When unstrained Al5C3N (alloy, P63/mmc) is measured, the band gap is 2.2 eV. When Al₅C₃N [No. 186] (biaxially strained by -2% in the (0001) plane) is calculated with Hartree-Fock, the computed bandgap energy is 7.94 eV.

When AuF2 [Cmce] (+2% uniaxial strain along [001]) is calculated with vdW-DF2, the computed bandgap energy is 0.00 eV.